Simulation summary

Crystal	Space group	Case	Method	Remark	Result	expt.
4H-SiC	-	input structure: variant 1 in space group P63mc	PBE	-	lowest optical phonon at the zone centre (negative if imaginary) 190.9 cm⁻¹; mean electronic relative permittivity 7.125	electronic permittivity 6.56 (4H, in the basal plane)
rhombohedral zirconium molybdenum nitride Zr₄MoN₅	R3̄m	-	MACE-MPA-0 (machine-learned potential)	-	volume 11.9 Å³ per atom	-
NaLiS2	P63/mmc	-	PBE	-	volume 19.5 Å³ per atom	-
K2Sn2CS	P3m1	-	PBE	-	volume 25.7 Å³ per atom	-
trigonal cesium bismuth tantalum fluoride Cs₄BiTaF₁₂	P3̄m1	-	PBEsol	-	volume 21.6 Å³ per atom	-
monoclinic Sn₂Ge₃SiN₈	C2	-	PBE	-	mean electron mass 0.18 electron masses	-
CsNaI2	P-3m1	on the lattice of CsInI2	HSE06@PBE	-	calculated band gap 4.26 eV	-
hexagonal Mg₄As₂Te	P6̄m2	fixed Mg₄As₂Se cell	HSE06+D3(BJ)-ATM	-	calculated smallest direct gap 1.792 eV	-
orthorhombic TiHfSiGe	Pmmm	-	rev-vdW-DF2	-	calculated band gap 0.00 eV	-
monoclinic titanium iridium nickel silicide Ti₂IrNiSi₄	Pm	-	r2SCAN+rVV10	doubtful: it includes the strain energy of another functional's geometry	energy of formation -0.48 eV per atom	-
hexagonal cadmium selenide CdSe	P6₃mc	-	PET-MAD-S 1.6 (machine-learned potential)	-	volume 28.8 Å³ per atom	-
SnGeSi	P3m1	+1.2% uniaxial strain along [0001]	r²SCAN	-	lattice constant a 4.163 Å; lattice constant c 10.37 Å; density 4.683 g/cm³; mean distance to the nearest neighbour 2.536 Å; shortest distance from Ge to its first shell of neighbours 2.475 Å; longest distance from Ge to its first shell of neighbours 2.596 Å	-
tetragonal CdTi₄P₄S	I4/mmm	-	PBEsol	-	lattice constant a 8.634 Å; lattice constant c 4.960 Å; density 4.130 g/cm³; mean distance to the nearest neighbour 2.404 Å	-
Nb3WO8	Cmmm	+1% biaxial strain in the (010) plane	PET-OMat-S (machine-learned potential)	-	volume 12.6 Å³ per atom	-
rhombohedral Pb₄GeSeTe₄	R3m	ε_biax = +0.8% in the (0001) plane	PBEsol	-	volume 31.1 Å³ per atom	-
tetragonal tin cadmium sulfide SnCdS₂	P4/mmm	-	PBEsol	-	energy of formation -0.48 eV per atom	-
cubic BaZrO₃	-	-2% strain applied along the [111] axis	RPBE	-	volume 15.4 Å³ per atom	unstrained BaZrO3 (Pm-3m): volume 14.73 Å³/atom (diffraction)
orthorhombic HfSn₂GeO₈	Cmm2	-	LDA	-	volume 11.3 Å³ per atom	-
orthorhombic ordered Zr₀.₅Hf₀.₅Ge	Pmmn	-	PET-MAD-S 1.6 (machine-learned potential)	-	volume 18.7 Å³ per atom	-
molybdenum sulfide MoS₂	-	nanosheet, +1% uniaxial strain along the shortest lattice vector, other dimensions fixed	LDA	-	energy relative to the unstrained cell 1.298 meV/atom; uniaxial stress, positive in tension 1.441 N/m	-
tetragonal ScGaP₂O₈	P4̄	-	r²SCAN	-	mean electron mass 0.67 electron masses	-
Sn3S2Se4	C2/m	C2/m order with 56% unlike pairs	HSE06@PBE	-	calculated band gap 1.16 eV	-
O1-NiO2	P-3m1	-0.75% biaxial strain in the (0001) plane	r2SCAN+rVV10	-	volume 9.5 Å³ per atom	-
orthorhombic Pb₃SeO₆	Cmcm	at 1.5 gigapascals	r2SCAN+rVV10	-	volume 17.9 Å³ per atom	-
orthorhombic tridymite (SiO2)	C2221	-	PBEsol	-	lattice constant a 5.001 Å; lattice constant b 8.877 Å; lattice constant c 8.315 Å; density 2.162 g/cm³; mean distance to the nearest neighbour 1.615 Å; shortest distance from Si to its first shell of neighbours 1.610 Å	a = 5.034, b = 8.755, c = 8.212 Å (diffraction, on the paper's own axes), density 2.26 g/cm³ (α-tridymite)
alpha-MgCl₂	R3̄m	ε_biax = +2% in the (0001) plane	PBE+D3(BJ)	without LO-TO splitting	top optical phonon 329 cm⁻¹	-
trigonal calcium aluminum germanide CaAl₂Ge₂	P3̄m1	-0.8% strain applied along the [0001] axis	PBE	-	density of states within about 0.2 eV of the Fermi level 0.118 states/eV per atom; energy relative to the unstrained cell 0.393 meV/atom; uniaxial stress, positive in tension -0.672 GPa	-
cubic Ta-Fe compound TaFe₂	Fd3̄m	-	SevenNet-0 (machine-learned potential)	-	shear modulus (Hill average) 48.04 GPa; Young's modulus (Hill average) 130.9 GPa; elastic constant C11 219.2 GPa; elastic constant C12 127.7 GPa; elastic constant C44 49.63 GPa; Poisson's ratio (Hill average) 0.362	TaFe2 (P63/mmc): Young's modulus 282 GPa (nanoindentation)
orthorhombic ScHO₂	Cmc2₁	at 4 gigapascals	HSE06	-	calculated smallest direct gap 6.250 eV	-
Cs2TlFeF6	Fm-3m	-	PET-OMat-S (machine-learned potential)	-	volume 20.6 Å³ per atom	-
tetragonal titanium niobium nitride Ti₃NbN₄	I4/mmm	under biaxial strain of +1% in the (110) plane, other dimensions fixed	PBEsol	-	density of states within about 0.2 eV of the Fermi level 0.452 states/eV per atom	-
β-Pt₂Si	-	+2.4% strain applied along the [0001] axis	PBE	-	volume 14.9 Å³ per atom	unstrained Pt2Si (I4/mmm): volume 15.49 Å³/atom (diffraction)